First-principles data

CuSiO3 in P4/mbm, (210) surface by r²SCAN+U+rVV10 => γ_surf 0.2 J/m2
Li2MgHfO4 in I-4m2, #119 by r2SCAN => atomic volume 10 Å³/atom
CeBC in Cmcm, #63 by r2SCAN => bulk modulus B 140 GPa
SbO(SO4)F in P21/c, #14 by r²SCAN+rVV10 => interband spacing to the next-higher band at the electron band edge 1.20 eV, minimum splitting between the top two valence bands near the VBM 0.00 eV, hole effective mass in the lightest direction 1.89 m0, highest hole effective mass in any crystal direction 44.57 m0, splitting between the spin-up and spin-down valence band maxima 0.00 eV, splitting between the top two valence bands at the VBM 0.01 eV
Cs2Zn3S4 in Ibam, #72, substitutional K impurity at the Zn site by the study of a defect (r²SCAN, against HSE06's band edges, with one trapped carrier's self-interaction removed) => energy of formation of the defect with the Fermi energy at the gap centre, in the growth limit that favours it 0.55 eV
Tl2Mg5Te8 in I-4m2, #119 by r²SCAN+rVV10 => density 4.94 g/cm3, decomposition energy (negative if stable) 76 meV atom⁻¹, E_coh per atom 2.95 eV per atom
ScTaW2C4 in R-3m, #166 by r2SCAN => calculated bandgap 0.0 eV
Sc3Zr3Ni2 in Amm2 by BEEF-vdW => density 5.40 g/cm3, decomposition energy (negative if stable) 43 meV atom⁻¹, electronic density of states at the Fermi level N(EF) 1.27 per eV per atom
Pd5In2Ge in Pbam, #55 by r2SCAN => magnetic moment 0.0 μB/atom
wurtzite-derived Zn3WN4 by an optimally tuned hybrid with spin-orbit coupling => calculated bandgap 3.9 eV [observed: band gap 4.0 eV (powder, diffuse reflectance)]
ScTiN2 in Fd-3m, #227 by r2SCAN => formation energy -2.1 eV per atom
cubic hafnium vanadate in Pa-3, #205 by r²SCAN+U => weighted surface energy γ̄ (Wulff shape) 0.56 J/m2, area fraction of the dominant facet family in the Wulff shape 100 %, degree of flatness of the equilibrium particle shape 1, particle elongation (Gibbs–Wulff construction) 1, Wulff shape sphericity Ψ 0.81, formation energy of a 5-nanometer particle -2.726 eV per atom
CrSb2O6 in C2/c, #15 by r²SCAN+U => atomic volume 11 Å³/atom
TlMo(PO4)3 in R-3, interstitial Ag by r2SCAN => lattice volume expansion due to a single silver interstitial 8.5 Å^3, change in total magnetic moment of the cell on adding one Ag atom 1 Bohr magnetons
ordered Cs0.5Na0.5Sn0.25Si2.75As2.5P0.5 in Pm, #6, (001) face by r2SCAN => γ_surf 0.3 J/m2
Ca6MgCu22 in R3m, #160 by r2SCAN => magnetic moment 0.0 μB/atom
GdSc22NbTe12Se24 in Pm, #6 by r²SCAN+rVV10 => bulk modulus B 47 GPa
Sc12Co6Sb in Im-3, #204 by r2SCAN => formation energy -0.3 eV per atom
NbGaSb in P4/nmm, #129, (001) face by r2SCAN (remark: on (001), C next to Sb, H to Nb) => CH4 dissociated-state energy with the fragments next to each other (r2SCAN meta-GGA) 0.74 eV
Ca2Ge3O8 in C2/m, #12, (22-1) face by r2SCAN => γ_surf 0.9 J/m2
CuVMo3S8 in Pnma, #62 by r2SCAN => decomposition energy (negative if stable) 38 meV atom⁻¹
H2SiCO in P4/m, (410) surface by r²SCAN+rVV10 => γ_surf 0.1 J/m2
ordered AlSb0.5As0.5 in C2, #5 by G₀W₀@r²SCAN (with r²SCAN's spin-orbit coupling added) => calculated minimum direct band gap (G0W0+SOC) 1.92 eV, calculated Eg,dir − Eg (G0W0+SOC) 0.02 eV
silver iron oxide (AgFeO2) in Pna21, #33 by HSE06 => calculated minimum direct band gap 2.44 eV, calculated energy gap including spin-orbit interaction 2.12 eV [observed: AgFeO2 (3-layer polytype, R-3m): optical gap 1.82 eV (powder, diffuse reflectance)]
gadolinium(II) oxide (GdO) in P-3m1, #164 by r²SCAN+rVV10 => calculated bandgap 0.0 eV
Pd6Ga2B in P21/c, #14 by r2SCAN => formation energy -0.5 eV per atom
NiIr2Zn2GeSb in P4/nmm, #129 by r2SCAN => atomic volume 17 Å³/atom
RbOH in Cmc21 by r2SCAN => bulk modulus B 26 GPa
CdSe3I2 in P-1, #2 by r2SCAN => density 4.59 g/cm3, decomposition energy (negative if stable) 51 meV atom⁻¹
NaTl3Cr2V2Cl12 in P1, #1 by r2SCAN => density 4.08 g/cm3, decomposition energy (negative if stable) 23 meV atom⁻¹, E_coh per atom 3.46 eV per atom
PbThO4 in P21, (001) surface by r²SCAN+rVV10 => E_vac − E_VBM (semilocal DFT) 6.50 eV, semilocal EA 4.84 eV
Zr6TaIn3C6Bi2 in Pm, #6 by r²SCAN+rVV10 => calculated bandgap 0.0 eV